Calculated properties

formula, space group, system, theory, remark, theoretical E_gap [eV], experiment
rhombohedral TiBiAl2O6, "R3, No. 146", -, PBEsol, -, 0.00, -
wurtzite germanium carbide, "P63mc, No. 186", -, AM05, -, 2.32, -
orthorhombic TaRh2CuAl8, "Cmmm, No. 65", -, PBE, -, 0.00, -
cubic MgPb3, "Pm-3m, No. 221", -, PBEsol, -, 0.00, -
tetragonal zirconium dioxide, "I41/amd, No. 141", on the lattice of TiO2, HSE06, -, 5.61, ZrO2 (phase not stated): band gap 5.8 eV (gate oxide)
cubic BaSrNiAsO6, "F-43m, No. 216", "+3% uniaxial strain along [001], other dimensions held", PBEsol, -, 0.00, -
InAlP2, P3m1, -, PBEsol, -, 1.38, "Al0.5In0.5P (alloy, F-43m): smallest direct gap 2.61 eV (film, 6e+17 carriers per cm³, p-type cladding layer in laser structure, photoreflectance)"
orthorhombic SrPbAsI, "Pmm2, No. 25", -, LDA, doubtful: the gap is so narrow that the bands may be crossed or inverted, 0.05, -
zinc-blende gallium nitride, -, -, GW (G₀W₀@PBE), -, 2.90, "band gap 3.3 eV (zincblende, 0 K)"
As4Se3S3, -, "freestanding sheet, +2% uniaxial strain along a shortest lattice vector", GLLB-SC, -, 3.15, -
cubic Co3NiPt4, "Im-3m, No. 229", on the lattice of Co3NiFe4, PBE, -, 0.00, -
cubic calcium ruthenium trioxide, "Pm-3m, No. 221", on the lattice of SrRuO3, HSE06, -, 0.00, "unstrained CaRuO3 (Pnma): band gap 0 eV (a metal, no gap)"
monoclinic sodium chromite, "C2/m, No. 12", -, r²SCAN, -, 2.80, -
orthorhombic Rb2Pd3Se4, "Fddd, No. 70", -, HSE06, -, 1.92, -
orthorhombic ZnCdSeTe, "Pmm2, No. 25", -1% uniaxial strain along [010], HSEsol, -, 1.48, -
matlockite (PbFCl), -, +1.5% biaxial strain in the (001) plane, RPBE, -, 3.64, "unstrained PbFCl (P4/nmm): band gap 5.2 eV (single crystal, reflection spectroscopy)"
monoclinic In2Al4PAs5, "Cm, No. 8", on the lattice of Ga2Al4PAs5, HSE06@PBE, -, 2.17, -
orthorhombic AlGaO3, "Pnma, No. 62", -, r2SCAN+rVV10, -, 3.62, "AlGaO3 (alloy, R-3c): band gap 6.45 eV (film, XPS energy-loss onset)"
WNbCrN3, R32, -, LDA, -, 0.00, -
tetragonal Cd3BN3, "P4/mmm, No. 123", +1% uniaxial strain along [100], WC, -, 0.00, -
CuAu-ordered AlInAs2, "P-4m2, No. 115", +0.8% uniaxial strain along [110], HSE06, -, 1.36, -
germanium-IV, -, at 1 GPa, revPBE, -, 0.00, -
Ge3Si3N8, Pm, -, mBJ, -, 4.31, -
rhombohedral HgZnS2, "R3m, No. 160", -2.4% biaxial strain in the (11-20) plane, HSEsol, -, 1.39, -
NbWCN, P3m1, -1.2% biaxial strain in the (0001) plane, WC, -, 0.00, -
NaH4N3C3O4, P-1, -2% uniaxial strain along [001], PBE+D3(BJ), -, 4.53, "unstrained NaH4N3C3O4 (P-1): optical gap 5.06 eV (powder, UV/Vis absorption edge)"
B2 potassium bromide, -, -, GW (G₀W₀@PBE), -, 6.50, KBr (Fm-3m): optical gap 6.7 eV (lowest absorption peak)
rhombohedral ScZnAlO4, "R3m, No. 160", -, AM05, -, 2.58, -
VPt2Se4Te2, C2/m, -0.8% uniaxial strain along [010], PBE+D3(BJ), -, 0.00, -
orthorhombic In2Al2P3As, "Amm2, No. 38", on the lattice of Ga2Al2P3As, HSE06@PBE, -, 1.69, -
trigonal W4S7Se, "P3m1, No. 156", +2.4% biaxial strain in the (0001) plane, PBE+D3(BJ), -, 0.39, -
monoclinic SnSi5Ge6, "Pm, No. 6", -0.8% uniaxial strain along [100], PW91, -, 0.28, -